How well do first-principles methods describe cubic LaCrO3?

Volume. Calculations give 11.63 Å³/atom with r2SCAN+U. In the lab it is 11.86 Å³/atom (diffraction).